First-principles data

Compound & Symmetry & Case & Theory & Result & expt. \\
\hline
orthorhombic RuBr2F & Immm & - & optB86b-vdW & formation energy from the elements -0.69 eV/atom & - \\
Bi2HgO4 & C2/m & - & r2SCAN+rVV10 & highest zone-centre vibrational wavenumber excluding the longitudinal-optical (LO) shift 635 cm-1; frequency of the most intense Raman mode in the 120–400 cm⁻¹ range 149 cm-1; Raman efficiency of the most intense line between 120 and 400 cm⁻¹ 1096.0 10⁻⁹ per cm and steradian; total Raman scattering efficiency in the 120–400 cm⁻¹ range (excluding LO modes) 2602.7 10⁻⁹ per cm and steradian; area of the most intense Raman band in the 120–400 cm⁻¹ range as a percentage of the full-spectrum area 28 % & - \\
hexagonal Cr2CN & P-6m2 & - & phonons alone in PBEsol, at 300 K & electron λ_mfp(300 K) 12.4 nm & - \\
monoclinic LaTiVO6 & Cm & - & HSE & calculated min. direct gap 3.53 eV & - \\
tetragonal CsAs4F13 & I-4 & - & r²SCAN & volume 16.9 Å³ per atom & volume = 17.10 Å³/atom (200 K, diffraction) \\
1T-PtS2 & P-3m1 & - & r2SCAN+rVV10 & volume 18.7 Å³ per atom & volume = 18.26 Å³/atom (diffraction) \\
hexagonal KHg2 & P63/mmc & - & GGA-PBEsol & volume 28.6 Å³ per atom & KHg2 (Imma): volume = 30.55 Å³/atom (diffraction) \\
Ti2WMoS10 & Pmn21 & temperature: 300 & r2SCAN+rVV10 & r2SCAN-BTE orientationally averaged lattice thermal conductivity at 300 K in the isotopically pure limit 10.52 W/m-K; Γ_4ph/Γ_total of heat-carrying phonons at 300 K (r2SCAN, BTE) 17 %; r2SCAN BTE mean free path Λ_50 at 50% thermal conductivity accumulation at 300 K 46.1 nm & - \\
cubic La3Al & Pm-3m & - & r2SCAN with the coupling to phonons & electronic heat capacity coefficient γ_el (r2SCAN functional) 63.61 mJ/(mol K²) & - \\
cubic Ba2TiSnO6 & Fm-3m & - & DD-r2SCANH with spin-orbit coupling & minimum direct energy gap less the fundamental gap with the dielectric-dependent hybrid DD-r²SCANH 0.06 eV & - \\
tetragonal La2Cu2O2SeS & P4mm & - & HSE & high-frequency dielectric constant 6.20; minimum optical vibrational frequency 61 cm-1; maximum phonon frequency ω_max 558 cm-1 & - \\
monoclinic Rb3TlF6 & P21/c & - & HSE & calculated band gap 5.74 eV & - \\
tetragonal Ag2BrCl & P4mm & - & r²SCAN & m*_DOS,e 0.25 mₑ; electron effective mass in the lightest direction 0.25 mₑ; electron effective mass in the heaviest direction 0.28 mₑ; energy separation to the next conduction band at the CBM 1.81 eV; hole density-of-states effective mass 3.95 mₑ; m_h* along the lightest direction 1.30 mₑ & - \\
cubic LiRaBr3 & Pm-3m & - & r²SCAN & absorption length at 30.4 nm (TDDFT) 78.0 nm; absorption length at 58.4 nm (TDDFT) 9.6 nm; TDDFT reflectance at 30.4 nm 0.40 %; TDDFT reflectance at 58.4 nm 13.0 %; optical penetration depth at 30.4 nm divided by that at 58.4 nm 8.2 & - \\
K2(BF4)(HF2) & R3m & - & r2SCAN+rVV10 & magnetic moment 0.00 μB/atom & - \\
triclinic Tl3SbTe3 & P1 & - & r2SCAN+rVV10 & lowest zone-centre optical mode frequency 28 cm-1; highest Γ-point phonon frequency including LO–TO splitting 171 cm-1 & - \\
trigonal BaPO3 & P321 & - & r²SCAN & volume 17.4 Å³ per atom & - \\
Hf3SbTe3 & P63/m & - & GGA-PBEsol & crystal density 8.62 g/cm^3; DOS at E_F 0.54 per eV per atom & - \\
monoclinic Na2TiO3 & P21/c & gap: G0W0, wavelength: 278, thickness: 500 & r2SCAN+rVV10 with independent particles and G0W0's gap, where absorption reaches 1 per μm & photon energy at α = 1 × 10⁴ cm⁻¹ 6.43 eV & - \\
orthorhombic Ba2BiSb2 & Immm & - & GGA-PBEsol & magnetic moment 0.00 μB/atom & - \\
orthorhombic CsRb(OCN)2 & Pma2 & - & r²SCAN & formation energy from the elements -1.08 eV/atom & - \\
cubic Rb2PtCl6 & Fm-3m & - & r2SCAN+rVV10 & volume 26.3 Å³ per atom & volume = 26.81 Å³/atom (diffraction) \\
monoclinic PbWO4 & P2/c & - & r2SCAN+rVV10 & formation energy from the elements -2.08 eV/atom & PbWO4 (I41/a): formation enthalpy = -1122 kJ/mol (298 K) \\
Er4Hf3O12 & P-1 & - & r²SCAN & static ε_r 17.1 & - \\
hexagonal Zr5Bi3Sb & P63/mcm & - & r²SCAN & magnetic moment 0.00 μB/atom & - \\
L12 Mn3Rh & - & - & r²SCAN & maximum on-site magnetic moment 3.86 μ_B; saturation magnetization 0.80 T; magnitude of the spin polarisation of the Fermi-level density of states 53 %; energetic preference for ferromagnetism over the lowest-lying alternative ordering -336 meV per magnetic atom & ordered moment = 3.6 μB (for Mn, 77 K, neutron powder diffraction) \\
monoclinic SrVO2(PO4) & P21/c & - & r2SCAN, quasi-harmonic to first order & mean linear thermal expansion coefficient at 300 K from r2SCAN 8.4 ×10⁻⁶ K⁻¹; average linear thermal expansion coefficient from 300 to 1000 K calculated with r2SCAN 9.6 ×10⁻⁶ K⁻¹; r2SCAN Grüneisen parameter γ at 300 K 0.88; α_V B_T (300 K, r²SCAN) 1.95 MPa/K & - \\
monoclinic TaMo2S6 & Cm & - & r²SCAN & magnetic moment 0.00 μB/atom & - \\
Ni2Hf2SeS3 & P3m1 & - & r2SCAN+rVV10 & formation energy from the elements -1.28 eV/atom & - \\
tetragonal Mg6SbPN2 & P4/mmm & - & r²SCAN & cohesive energy 3.39 eV/atom & - \\
rock salt CdS & Fm-3m & - & r2SCAN, averaged at 300 K & direction-averaged hole mass 0.52 mₑ & CdS (phase not stated): hole mass = 0.8 m_e (weighted average) \\
trigonal LaCl9 & P3 & - & r2SCAN+rVV10 & crystal density 2.54 g/cm^3; cohesive energy 2.80 eV/atom & - \\